Computed values

tetragonal ZnBe3O4 in I-42m, #121, under biaxial strain of +0.5% in the (001) plane
functional: PET-MAD-S 1.6 (machine-learned potential)
mean atomic volume: 8.0 Å³/atom

tetragonal PbSnS2 in P4/mmm, #123
functional: PET-OMAD-S (machine-learned potential)
mean atomic volume: 24.7 Å³/atom

Mg4Zn3O7 in R-3m, +3% uniaxial strain along [1-100]
functional: r2SCAN
length of lattice vector c: 51.08 Å
ρ_calc: 4.993 g/cm³
average distance from each atom to its closest neighbor: 2.104 Å
shortest Zn–neighbor distance in the first coordination shell: 2.117 Å
largest Zn–ligand distance in the first coordination shell: 2.203 Å
average lateral strain: -0.660 %

MgGeO3 in R32, at 8 GPa
functional: PBE
wavenumber of the lowest-lying optical phonon at the Brillouin zone centre (negative if imaginary): 217.8 cm-1
ε∞ (isotropic average): 3.753
mean long-wavelength refractive index: 1.937
optical anisotropy Δn (ne − no): 0.037
lab value: MgGeO3 (phase not stated) at ambient pressure: refractive index 1.741 (at 589 nm, least principal value)

monoclinic Ru3Mo3P2 in Pm, #6
functional: PBEsol
D(E) averaged from about 0.2 eV below to about 0.2 eV above EF: 0.736 states/eV per atom

rhombohedral HgZnS2 in R3m, #160
functional: r2SCAN
formation energy from the elements: -0.55 eV atom⁻¹

tetragonal TiHfSr2O6 in P4/mmm, #123
functional: PBEsol
remark: doubtful
formation energy from the elements: -3.36 eV atom⁻¹

Co3Pd2Ni2 in R3m, +0.8% biaxial strain in the (0001) plane
functional: PET-OMat-S (machine-learned potential)
elastic strain energy: 1.839 meV/atom
mean in-plane stress (negative in compression): 2.940 GPa

monoclinic HfO2 in P2_1/c, #14, under biaxial strain of -1.5% in the (100) plane
functional: PBE0
computed direct gap Eg,dir: 6.341 eV
lab value: unstrained HfO2 (monoclinic, P21/c): smallest direct gap 5.61 eV (powder, 300 K, diffuse reflectance)

trigonal GaInN2 in P3m1, #156
functional: PET-MAD-S 1.6 (machine-learned potential)
GH: 73.76 GPa
VRH Young's modulus: 191.6 GPa
second-order elastic constant C11: 257.7 GPa
second-order elastic constant C12: 112.2 GPa
second-order elastic constant C13: 93.57 GPa
second-order elastic constant C33: 317.1 GPa

tetragonal CuO in P4_2/mmc, #131, -1.2% strain applied along the [001] axis
functional: CHGNet 0.3.0 (machine-learned potential)
remark: without LO-TO splitting
highest-frequency Γ mode without LO–TO splitting: 424 cm-1
lab value: unstrained CuO (monoclinic tenorite, C2/c): highest zone-centre phonon 633.5 cm⁻¹ (powder, in situ Raman)

tetragonal Pb4HgCo in I422, #97
functional: revTPSS
net spin moment: 0.23 μB per atom